First-principles data

At the PBE level, Na2AgSb (space group Cmcm) shows a density of 4.26 g cm⁻³, an energy above the convex hull of competing phases of -66 meV atom⁻¹ and an E_coh per atom of 2.22 eV per atom.
At the r2SCAN+rVV10 level, Ag2CdI4 (space group R3m) (nonmagnetic calculation) shows a theoretical electronic band gap of 0.54 eV.
According to r2SCAN, LaCoSiH (space group P4/nmm) has a density of 5.96 g cm⁻³, an energy above the convex hull of competing phases of -14 meV atom⁻¹, an E_coh per atom of 4.61 eV per atom and a N(E_F) of 0.48 per eV per atom.
At the PBE level, LaPt2Si (space group Cmcm) (compare: mixture) shows a volume per atom (PBE) of 20.25 Å³/atom and an energy of formation calculated with the PBE functional of -1.143 eV per atom.
At the HSE06 level, SrCa4O5 (space group I4/m) shows a theoretical direct gap E_g^dir of 5.23 eV, a density of 3.76 g cm⁻³ and an energy above the convex hull of competing phases of 22 meV atom⁻¹.
At the r2SCAN level, Cu2MnFeS4 (space group I-42m) (remark: the magnetic order is undecided) shows a largest site-resolved magnetic moment of 3.93 Bohr magnetons, a magnetisation μ_0M of 0.05 T, a magnitude of the spin polarisation P at the Fermi energy of 3 % and an energy by which FM order is favored over the best competing order of -206.7 meV per magnetic atom.
According to r2SCAN, TaCr2B4P (space group P-6m2) has a mean atomic volume of 9.6 Å³/atom.
At the r2SCAN level, RbAg2BaTe4 (space group I4mm) shows a formation energy per atom of -0.87 eV per atom.
As measured, Co2FeGe (Fm-3m) has a formation enthalpy of -46.39 kJ/mol, or -0.1202 eV/atom (powder, 298 K, high-temperature direct synthesis calorimetry). At the r2SCAN level, Heusler Co2FeGe (space group Fm-3m) shows a formation energy per atom of -0.20 eV per atom.
At the r2SCAN+U+rVV10 level, RbV2Br7 (space group I41/amd) shows a largest site-resolved magnetic moment of 1.86 Bohr magnetons, a magnetisation μ_0M of 0.17 T and an energy by which FM order is favored over the best competing order of 5.3 meV per magnetic atom.
At the r2SCAN level, Mg2ScRuO6 (space group R3) shows a largest site-resolved magnetic moment of 1.58 Bohr magnetons, a magnetisation μ_0M of 0.00 T and an energy by which FM order is favored over the best competing order of -20 meV per magnetic atom.
At the r2SCAN level, CsPdRuF6 (space group Imma) shows a mean atomic volume of 17.1 Å³/atom.
At the HSE06 level, Mn2TaAs2F3 (space group Cm) shows a theoretical electronic band gap of 0.68 eV.
At the r2SCAN+U level, FeSc2GaO6 (space group P-6m2) shows a theoretical electronic band gap of 2.16 eV.
At the r2SCAN+U level, MnTcO3 (space group P-1) shows a density of 5.94 g cm⁻³.
At the r2SCAN level, Zr2Ni2Sn (space group P42/mnm) shows a compression modulus of 145 GPa.